Simulation summary

At the r2SCAN+DMFT at 600 K with a fixed double counting level, CoZn (P4/mmm) (double counting: fixed, bands: r2scan, kelvin: 600) shows a relative DMFT spectral weight of the magnetic ions at the poorer gap edge (taken as 0 for no gap or a gap set by a wide band) of 0.00 %. At the r2SCAN meta-GGA level, the (111) CaY2O4 surface (Fd-3m) shows a surface energy per unit area of 1.55 J/m^2. At the r2SCAN meta-GGA level, Sc2MoN4 (Fd-3m) shows a density ρ of 4.73 g/cm^3 and a cohesive energy of the solid of 6.01 eV atom⁻¹. According to r2SCAN meta-GGA, Zr3O2 (R-3c) has a magnetic moment of 0.00 μ_B/atom. According to r2SCAN meta-GGA, dilithium metasilicate (Cmc2_1) has an average volume per atom of 9.8 Å³/atom. Measurements on Li2SiO3 (Cmc21) find a volume of 9.83 Å³/atom (298 K, diffraction). At the r2SCAN meta-GGA level, potassium cyanide (C2/m) shows a density ρ of 1.98 g/cm^3, an energy relative to the most stable decomposition products of 161 meV/atom and a cohesive energy of the solid of 4.75 eV atom⁻¹. Experiment gives KCN (cubic, Fm-3m) a density of 1.52 g/cm³. According to HSE06 hybrid DFT, Mg5Ni2O8 (P-3m1) has a calculated E_gap of 2.10 eV. At the r2SCAN meta-GGA level, Fe5Si2B (I4/mcm) shows a magnetic moment of 0.00 μ_B/atom. At the PBEsol+DMFT at 600 K level, CrTa17N9 (P1) shows a relative DMFT spectral weight of the magnetic ions at the poorer gap edge (taken as 0 for no gap or a gap set by a wide band) of 0.00 %. At the r2SCAN meta-GGA level, Zr5B4 (P-6m2) shows a density ρ of 6.29 g/cm^3, an energy relative to the most stable decomposition products of 15 meV/atom, a cohesive energy of the solid of 6.61 eV atom⁻¹ and an electronic DOS g(EF) of 0.41 per eV per atom. At the r2SCAN meta-GGA level, BaBiCuF7 (P2/c) shows a magnetic moment of 0.00 μ_B/atom. According to r2SCAN meta-GGA, Sr4Mo3O10 (I4/mmm) has a density ρ of 5.87 g/cm^3, an energy relative to the most stable decomposition products of -1 meV/atom, a cohesive energy of the solid of 5.77 eV atom⁻¹ and an electronic DOS g(EF) of 0.17 per eV per atom. At the r2SCAN meta-GGA level, Sc3TiN4 (Cmmm) shows an average volume per atom of 10.8 Å³/atom. According to optB86b-vdW, TiTl2 (R-3m) has a density ρ of 11.14 g/cm^3, an energy relative to the most stable decomposition products of 279 meV/atom and an electronic DOS g(EF) of 0.83 per eV per atom. At the r2SCAN meta-GGA level, CuWO3 (P-62m) shows a magnetic moment of 0.00 μ_B/atom. According to r2SCAN+rVV10, TlSbO3 (P-31c) has a calculated E_gap of 2.73 eV. At the r2SCAN meta-GGA level, Mg2ZnO3 (R3m) shows an average volume per atom of 11.8 Å³/atom. At the r2SCAN meta-GGA level, Pt9Si (C2/m) shows a magnetic moment of 0.00 μ_B/atom. At the r2SCAN+rVV10 level, SbB2O3(CO3) (P6_3/mmc) shows a formation energy of -1.67 eV atom⁻¹. According to r2SCAN+DMFT at 600 K with a fixed double counting, ZrNb3Mn4Sb4 (P-43m) (double counting: fixed, bands: r2scan, kelvin: 600) has a relative DMFT spectral weight of the magnetic ions at the poorer gap edge (taken as 0 for no gap or a gap set by a wide band) of 0.00 %. At the r2SCAN+D4 level, Li2HgCdBi2 (P2_1/m) shows a shear modulus G of 14 GPa and an elastic modulus of 35 GPa. At the r2SCAN meta-GGA level, Co6Ir2B (P4_2/m) shows an average volume per atom of 11.3 Å³/atom. At the r2SCAN meta-GGA level, the (011) Tm3B49C7 surface (P1) (remark: may be polar) shows a surface energy per unit area of 2.75 J/m^2. At the r2SCAN meta-GGA level, ScRhCu2 (P3) shows a density ρ of 8.09 g/cm^3, an energy relative to the most stable decomposition products of 37 meV/atom, a cohesive energy of the solid of 4.81 eV atom⁻¹ and an electronic DOS g(EF) of 0.30 per eV per atom. According to r2SCAN+rVV10, BePtSe3 (Pnma) has an average volume per atom of 19.4 Å³/atom. According to r2SCAN meta-GGA, V5Mn2Zn3 (P4/mmm) has a calculated E_gap of 0.00 eV. According to r2SCAN+rVV10, HfO(NO3)2 (C2/c) has an average volume per atom of 13.5 Å³/atom. According to r2SCAN meta-GGA, Ni2In-type strontium difluoride has a magnetic moment of 0.00 μ_B/atom. According to r2SCAN meta-GGA, BaRu2O6 (P-31m) has a shear modulus G of 38 GPa and an elastic modulus of 100 GPa. At the r2SCAN+DMFT at 600 K with a fixed double counting, paramagnetic level, TiTaFe2 (Fm-3m) (double counting: fixed, bands: r2scan, kelvin: 600) shows a charge gap of the paramagnetic DMFT solution of 0.0 eV and a maximum single-axis long-lived local moment of the paramagnetic phase from DMFT of 0.40 μ_B. At the r2SCAN+rVV10 level, BiAl2O5 (Pnma) shows an average volume per atom of 10.6 Å³/atom. At the r2SCAN meta-GGA level, InTiWN2 (Cmcm) (spin polarisation off) shows an average volume per atom of 13.4 Å³/atom.